Calculated properties

When the (1 0 0) facet of lithium orthoantimonate (Li$_3$SbO$_4$) (I4/mmm) (6.2 Å slab) is calculated with DFT (LDA), the calculated minimum direct band gap is 1.412 eV.
We ran DFT (PBEsol) on the (11-20) surface of Ga2AlSbAs2 (P3m1) (8.3 Å film) and found that its calculated minimum direct band gap is 1.084 eV.
As measured, bulk GeBiSbTe4 (trigonal, R-3m) has a band gap of 0.2 eV. When a 2D form of GeBiSbTe4 (No. 160) (1 layer) is calculated with optB88-vdW, the calculated minimum direct band gap is 0.643 eV.
In experiments on bulk LiInS2 (Pna21), the band gap is 3.59 eV (298 K). When the (11$\bar{2}$0) facet of lithium thioindate (LiInS$_2$) (R3m) (3.8 Å slab) is calculated with HSE06@PBE, the calculated minimum direct band gap is 4.247 eV.
When a freestanding sheet of InGaSSe (R3m) (2 monolayers) is calculated with DFT (LDA), the calculated minimum direct band gap is 1.136 eV.
When bulk GaS (P63/mmc) is measured, the smallest direct gap is 2.92 eV (modulated reflectance at room temperature). When a freestanding sheet of gallium(II) sulfide (GaS) (P6$_3$mc) (2 monolayers) is calculated with RPBE+D3, the calculated minimum direct band gap is 2.358 eV.
We ran PBE+D3(BJ) on a freestanding sheet of HfZrSn$_2$S$_8$ (Pm) (2 monolayers) and found that its calculated minimum direct band gap is 1.497 eV.
When the ordered PbS$_{0.5}$Te$_{0.5}$ (0 1 0) surface (C2/m) (4.4 Å slab) is calculated with HSE06@PBE, the calculated minimum direct band gap is 2.136 eV.
Experiment gives BaZrS3 (distorted perovskite, Pnma) a band gap of 1.7 eV (powder, photoluminescence and diffuse reflectance). We ran HSE06@PBE on barium zirconium sulfide (BaZrS$_3$) (P3m1) and found that its calculated minimum direct band gap is 2.504 eV.
As measured, Cd0.8Zn0.2Te (alloy, F-43m) has an optical gap of 1.57 eV (300 K, transmission cut-on energy, optical transmission). When ordered Cd$_{0.8}$Zn$_{0.2}$Te (Imm2) is calculated with hybrid DFT (HSE06), the calculated minimum direct band gap is 1.509 eV.
When the (11-20) surface of AlGaN2 (P3m1) (6.3 Å film) is calculated with HSE06@PBE, the calculated minimum direct band gap is 3.398 eV.
We ran HSE06@PBE on the AlBNAs (11$\bar{2}$0) surface (R3m) (4.9 Å slab) (remark: doubtful: the step to a band edge, which was taken from another method's bands, may not hold here) and found that its calculated minimum direct band gap is 1.183 eV.
Experimentally, bulk TiO2 (rutile, P42/mnm) has a smallest direct gap of 3.2 eV. When the (110) surface of rutile TiO2 (P42/mnm) (13.0 Å film) is calculated with PBEsol+U, the calculated minimum direct band gap is 2.276 eV.
When the GeSc$_2$Se$_2$Te$_2$ (1 0 0) surface (Imm2) (8.5 Å slab) is calculated with optB88-vdW, the calculated minimum direct band gap is 0.634 eV.
When the InGaAl2N4 (010) surface (Cm, No. 8) (4.8 Å film) is calculated with PBE0@PBE, the calculated minimum direct band gap is 2.947 eV.
We ran HSE06@PBE on a freestanding sheet of 1T-hafnium disulfide (P$\bar{3}$m1) (5 monolayers) and found that its calculated minimum direct band gap is 2.850 eV.
We ran DFT (LDA) on the (110) surface of SnPbS2 (P4/mmm) (5.9 Å film) and found that its calculated minimum direct band gap is 1.327 eV.
When B$_3$NP$_2$ (Imm2) is calculated with HSE06@PBE, the calculated minimum direct band gap is 2.003 eV.
Experiment gives bulk Sb2SeTe2 (alloy, R-3m) a band gap of 0.42 eV (98 K, FTIR). We ran HSE06@PBE on a sheet of Sb2SeTe2 (Pm) (1 layer) and found that its calculated minimum direct band gap is 1.229 eV.
We ran PBEsol+D3 on the LiC (0 1 0) surface (Immm) (16.9 Å slab) and found that its calculated minimum direct band gap is 2.690 eV.
We ran HSE06@PBE on a freestanding sheet of Sn$_2$GeSSe$_5$ (Cm) (3 monolayers) and found that its calculated minimum direct band gap is 1.040 eV.
We ran rev-vdW-DF2 on a freestanding sheet of MgPbO$_2$ (P4mm) (1 monolayer) and found that its calculated minimum direct band gap is 3.148 eV.
When the (1 1 0) facet of hafnon (hafnium silicate) (4.6 Å slab) is calculated with PW91, the calculated minimum direct band gap is 4.055 eV.
We ran GLLB-SC on the hexagonal antiperovskite Ba$_3$NBi (10$\bar{1}$0) surface (6.7 Å slab) and found that its calculated minimum direct band gap is 1.960 eV.